{"formula": "HgZnSeTe", "sg": "P3m1", "xc": "BLYP", "volume per atom [Å3/atom]": 31.2}
{"formula": "BaZnS2", "sg": "R-3m", "xc": "DFT-PBEsol", "volume per atom [Å3/atom]": 35.7}
{"formula": "D022 VNi3", "case": "uniaxially strained by -0.8% along [001]", "xc": "CHGNet 0.3.0 (machine-learned potential)", "volume per atom [Å3/atom]": 11.1, "measured": "unstrained VNi3 (I4/mmm): volume = 11.14 Å³/atom (diffraction)"}
{"formula": "Cs2PoBrCl5", "sg": "I4mm", "case": "+1% biaxial strain parallel to (100)", "xc": "DFT-r2SCAN", "volume per atom [Å3/atom]": 35.0}
{"formula": "NbSnS2Se2", "sg": "P-6m2", "xc": "rVV10", "volume per atom [Å3/atom]": 22.8}
{"formula": "Ta3WMo2", "sg": "P4/mmm", "xc": "WC", "volume per atom [Å3/atom]": 16.5}
{"formula": "Y3GaN", "sg": "Pm-3m", "case": "uniaxially strained by +1.6% along [001]", "xc": "DFT-PBEsol", "volume per atom [Å3/atom]": 20.9}
{"formula": "BaMn2SbAs", "sg": "I4mm", "xc": "PET-OMat-S (machine-learned potential)", "remark": "not the ground state", "volume per atom [Å3/atom]": 22.2}